Simulation summary

Measurements on MnSb2O6 (P-31m) find a saturation moment per atom of 0.5444 μB (powder, in a saturating field, 2.4 K, pulsed-field magnetisation up to 25 T). With r²SCAN+rVV10, we obtain for PbSb2O6-type manganese antimonate a net magnetization of 0.00 μ_B/atom. With r²SCAN+rVV10, we obtain for FeSb3O7 (P21) a net magnetization of 0.00 μ_B/atom.